Task: estimate the r2SCAN meta-GGA result for La2O7Sn2 pyrochlore (on the lattice of La2Pt2O7).
Answer: calculated Eg 4.08 eV
Measurements on unstrained La2O7Sn2 (cubic, Fd-3m) find an optical gap of 3.93 eV (hydrothermal powder, 13 nm crystallites, from absorption edge, UV-vis diffuse reflectance).

Task: estimate the DFT-LDA result for CsN12RbW4 (space group F-43m, cubic) (on the lattice of CsRbW4O12).
Answer: DOS near EF (about ±0.4 eV) 0.782 states/eV per atom

Q: What does HSE06 hybrid DFT give for MnTe2 (space group Pa-3, cubic)?
A: The calculated Eg is 0.00 eV.

Q: What does DFT (PBEsol) give for AlSi2S6 (space group C222)?
A: The cell volume per atom is 27.3 Å³ per atom.

Q: What does r2SCAN+D3(BJ) give for an atomically thin sheet of SeTeW (+1% biaxial strain in its plane)?
A: The calculated min. direct gap is 1.361 eV.

Q: What does r2SCAN meta-GGA give for GeHfO8Si2 (space group P3m1, trigonal)?
A: The density ρ is 2.911 g/cc, the nearest-neighbor distance averaged over all atoms is 1.653 Å, the lattice parameter along the a axis is 5.557 Å, the lattice constant c is 9.284 Å and the ⟨d⟩ from the Hf site to its 4 NNs is 1.906 Å.

Q: What does rSCAN give for Mn2InSb (space group P-6m2) (remark: doubtful: it includes the strain energy of another functional's geometry)?
A: The ΔEf is 0.00 eV/atom.

Task: estimate the DFT (PBEsol) result for Ba2RuSnO6 (space group P4/mmm) (+1% biaxial strain in the (001) plane).
Answer: DOS near EF (about ±0.2 eV) 0.375 states/eV per atom, strain-induced change in total energy 2.238 meV per atom and half-trace of the in-plane stress tensor (compression negative) 2.559 GPa

Task: estimate the EAM (force field) result for Al3Zr4 (space group P6/mmm, hexagonal) (+1.2% biaxial strain in the (0001) plane) (remark: doubtful: it relaxed to a cell whose proportions differ from the given one's by over 8%).
Answer: strain-induced change in total energy 3.141 meV per atom and half-trace of the in-plane stress tensor (compression negative) 2.017 GPa

Q: What does MACE-MPA-0 (machine-learned potential) give for AlAsGa5P5 (space group Cm, monoclinic) (-1% biaxial strain in the (001) plane)?
A: The strain-induced change in total energy is 1.639 meV per atom and the half-trace of the in-plane stress tensor (compression negative) is -1.266 GPa.

Q: What does SCAN give for GeNiPtSi (space group P2_1, monoclinic) (-2.25% uniaxial strain along [100])?
A: The DOS near EF (about ±0.2 eV) is 0.437 states/eV per atom.

Q: What does DFT-LDA give for ordered In0.5Ga0.5P (space group P3m1, trigonal) (remark: without LO-TO splitting)?
A: The highest Γ-point phonon frequency is 375 cm-1.
Experimentally, In0.5Ga0.5P (alloy, F-43m) has a highest zone-centre phonon of 372 cm⁻¹ (infrared transmission).

Task: estimate the DFT (PBEsol) result for a sheet of GeSe (+1% biaxial strain in its plane).
Answer: min. optical phonon freq. at Γ (imag. as negative) 70.36 cm-1

Task: estimate the DFT (PBEsol) result for CaO6OsSr2 (space group Fm-3m, cubic).
Answer: density ρ 6.035 g/cc, nearest-neighbor distance averaged over all atoms 2.137 Å, lattice parameter along the a axis 8.203 Å and ⟨d⟩ from the Ca site to its 6 NNs 2.192 Å

Task: estimate the PET-OMat-S (machine-learned potential) result for rhombohedral CoLa2MnO6 (remark: without LO-TO splitting).
Answer: highest Γ-point phonon frequency 613 cm-1
Measurements on CoLa2MnO6 (P21/c) find a highest zone-centre phonon of 642 cm⁻¹ (polycrystal, 295 K, Raman).

Task: estimate the PBE+U result for Fe3O5Sr2 (space group P2/m, monoclinic).
Answer: ΔEf -2.12 eV/atom

Q: What does r2SCAN+rVV10 give for Pd2Si (space group Pnnm, orthorhombic)?
A: The DOS near EF (about ±0.4 eV) is 0.410 states/eV per atom.

Q: What does DFT (PBE) give for HfN4Nb2Ta (space group P2/m, monoclinic) (at 2.5 GPa)?
A: The lattice parameter along the a axis is 5.430 Å, the unit-cell parameter b is 3.141 Å, the lattice constant c is 5.434 Å, the density ρ is 11.43 g/cc and the nearest-neighbor distance averaged over all atoms is 2.204 Å.

Q: What does DFT (PBEsol) give for N2VW (space group Pmm2, orthorhombic)?
A: The lattice parameter along the a axis is 2.745 Å, the unit-cell parameter b is 2.801 Å, the lattice constant c is 4.826 Å, the density ρ is 11.76 g/cc, the nearest-neighbor distance averaged over all atoms is 2.106 Å and the shortest W nearest-neighbour distance is 2.121 Å.

Q: What does DFT (PBE) give for Co2ZrSi2 (space group I4/mmm) (-2% biaxial strain in the (110) plane)?
A: The lattice parameter along the a axis is 3.729 Å, the lattice constant c is 9.481 Å, the density ρ is 6.685 g/cc, the nearest-neighbor distance averaged over all atoms is 2.347 Å, the shortest Co nearest-neighbour distance is 2.224 Å and the longest Co bond length in the first coordination shell is 2.224 Å.

Task: estimate the B3LYP result for BaIK3Se2 (space group P4/mmm, tetragonal).
Answer: calculated min. direct gap 2.049 eV

Task: estimate the optB88-vdW result for ordered Sn0.5Ge0.5Se (space group Cmc2_1, orthorhombic).
Answer: cell volume per atom 27.3 Å³ per atom

Task: estimate the DFT (PBE) result for B2 AlNi (space group Pm-3m, cubic) (-1% uniaxial strain along [111]).
Answer: cell volume per atom 12.0 Å³ per atom
Experimentally, unstrained AlNi (Pm-3m) has a volume of 11.96 Å³/atom (diffraction).

Q: What does DFT (PBE) give for B2LaNi (space group P4_1, tetragonal)?
A: The maximum local spin moment is 0.000 μ_B.